Calculated properties

According to MACE-MPA-0 (machine-learned potential), Mn₂Fe₄CdPb (R3̄m, no. 166) has a bulk modulus of 110 GPa.
According to LDA, ZnAl (R3̄m, no. 166) (remark: doubtful: it includes the strain energy of another functional's geometry) has an energy relative to the Cm structure of -1.61 meV/atom.
At the PBE level, Au₂B₃ (P6₃/mmc, no. 194) shows a volume of 12.2 Å³ per atom.
According to MACE-MPA-0 (machine-learned potential), RuCoNiSi6 (I4mm) has an elastic constant C44 of 70.69 GPa.
According to PBE, ScAlO₃ (C2/m, no. 12) (+0.8% equibiaxial strain in (001)) has a volume of 11.6 Å³ per atom. As measured, unstrained ScAlO3 (Pnma) has a volume of 9.30 Å³/atom (283 K, diffraction).
According to LAK, Sn₂Ge₂SSe₃ (Pm, no. 6) has a theoretical smallest direct gap of 1.321 eV.
At the PBE level, GaInN₂ (R3m, no. 160) (remark: doubtful: the gap is so narrow that the bands may be crossed or inverted) shows a theoretical band gap of 0.13 eV. Experimentally, In0.5Ga0.5N (alloy, wurtzite, P63mc) has a band gap of 1.75 eV (film, 295 K, optical absorption).
According to PBE+D3(BJ), InAlTe₃ (P6₃/mmc, no. 194) (pressurized to 4 GPa) (remark: doubtful) has a density of states within about 0.2 eV of the Fermi level of 0.132 states/eV per atom.
According to MACE-MPA-0+D3(BJ) (machine-learned potential), c-BN (uniaxial strain ∥ [110]: -1.2%) has an energy relative to the unstrained cell of 1.837 meV/atom and a uniaxial stress, positive in tension of -8.360 GPa.
According to PBE, B2 MgAg (Pm-3m) (-1.5% biaxial strain in the (111) plane) has a density of states within about 0.2 eV of the Fermi level of 0.282 states/eV per atom and a mean Fermi velocity of 12.90 10⁵ m/s.
According to PBE+D3(BJ), TaReS₂Se₂ (P6̄m2, no. 187) has a density of 8.740 g/cm³, a mean distance to the nearest neighbour of 2.491 Å, a lattice constant a of 3.297 Å, a lattice constant c of 11.89 Å and a mean distance from the Re site to its 6 nearest neighbours of 2.517 Å.
At the PBEsol level, MnCr₂O₄ (F4̄3m, no. 216) shows a theoretical band gap of 0.61 eV. As measured, MnCr2O4 (Fd-3m) has a band gap of 2.5 eV (single crystal, 10 K, optical conductivity onset from reflectivity).
According to PBEsol, HfZrN₂ (Fdd2, no. 43) has a density of 10.69 g/cm³, a mean distance to the nearest neighbour of 2.247 Å, a lattice constant a of 10.82 Å, a lattice constant b of 10.88 Å and a lattice constant c of 6.286 Å.
At the PBEsol level, NbTa3Si4 (Pmm2) (on the lattice of ZrTa3Si4) shows a mean distance to the nearest neighbour of 2.666 Å and a mean distance from the Nb site to its 10 nearest neighbours of 2.784 Å.
According to MACE-MPA-0 (machine-learned potential), Na2TaNbO6 (Fm-3m) has a volume of 12.8 Å³ per atom.
At the r²SCAN level, Mo₂Ti₂CN₃ (P3m1, no. 156) shows a density of states within about 0.2 eV of the Fermi level of 0.396 states/eV per atom, a spin polarisation near the Fermi level of -31.44 % and a largest spin moment on one atom of 0.608 μB.
According to LDA, W₂Mo₂S₇Se (P3m1, no. 156) (+2% (0001) biaxial strain, out-of-plane dimension fixed) (remark: doubtful: the gap is so narrow that the bands may be inverted) has a hole mass (harmonic mean over directions) of 0.777 m_e.
At the rSCAN level, hexagonal close-packed Ag shows a volume of 17.2 Å³ per atom. In the lab, it shows a volume of 17.81 Å³/atom (diffraction).
At the PBEsol level, TiSe (P6₃/mmc, no. 194) (at the lattice parameters of TiTe) shows a mean distance to the nearest neighbour of 2.755 Å and a mean distance from the Se site to its 6 nearest neighbours of 2.755 Å.
According to rev-vdW-DF2, Mn₂P₂S₃Se₃ (Cm, no. 8) has a lattice constant a of 6.164 Å, a lattice constant b of 10.69 Å, a lattice constant c of 6.878 Å, a density of 3.880 g/cm³, a mean distance to the nearest neighbour of 2.203 Å and a β of the conventional cell of 107.5 °.
According to PBEsol, ZrTi₃Si₄ (Pmm2, no. 25) has a lattice constant a of 3.661 Å, a lattice constant b of 7.491 Å, a lattice constant c of 4.439 Å, a density of 4.735 g/cm³ and a mean distance to the nearest neighbour of 2.607 Å.
At the PBE level, MgCdZnO₃ (Imm2, no. 44) (uniaxial strain ∥ [100]: +3%) shows a lowest optical phonon at the zone centre (negative if imaginary) of 83.76 cm⁻¹.
According to PBE, Ti₂N (I4₁/amd, no. 141) (at the lattice parameters of Mo₂N) has a density of states within about 0.2 eV of the Fermi level of 0.605 states/eV per atom.
According to PET-OMat-S (machine-learned potential), Ge₄S₃Se (R3̄m, no. 166) (pressurized to 1.5 GPa) has a volume of 20.3 Å³ per atom.
According to LDA, Ti₂Ge (R3̄m, no. 166) has a density of states within about 0.2 eV of the Fermi level of 0.617 states/eV per atom and a mean Fermi velocity of 1.898 10⁵ m/s.
According to PBEsol, Sr₂HfTiO₆ (Pmm2, no. 25) (applied [010]–[100] shear of +4.5%) has a mean distance to the nearest neighbour of 2.087 Å, a shortest distance from O to its first shell of neighbours of 1.839 Å and a longest distance from O to its first shell of neighbours of 2.065 Å.
At the PET-OMAD-S+D3(BJ) (machine-learned potential) level, 3R-WS₂ (-2.4% equibiaxial strain in (0001)) shows a volume of 15.8 Å³ per atom. In the lab, unstrained WS2 (R3m) shows a volume of 17.74 Å³/atom (diffraction).
According to HSE06, cubic SrTiO₃ (+2.4% equibiaxial strain in (001)) has a theoretical smallest direct gap of 3.446 eV. As measured, unstrained SrTiO3 (perovskite, Pm-3m) has a smallest direct gap of 3.75 eV (ellipsometry).
At the LDA level, Sn₄HfGe₃ (P3m1, no. 156) shows a volume of 29.4 Å³ per atom.
According to vdW-DF-cx, KCaCO₃F (P6̄m2, no. 187) (remark: doubtful) has a hole mass (harmonic mean over directions) of 1.443 m_e.
At the HSE06@PBE level, Zr₂N₂S (P6₃/mmc, no. 194) (applied [11̄00]–[112̄0] shear of +0.75%) shows a theoretical smallest direct gap of 2.794 eV.
According to PBE, tetragonal La₂CoO₄ (I4/mmm, no. 139) (uniaxial strain ∥ [100]: +2%) has a density of 6.999 g/cm³, a mean distance to the nearest neighbour of 2.147 Å and a longest distance from O to its first shell of neighbours of 2.324 Å.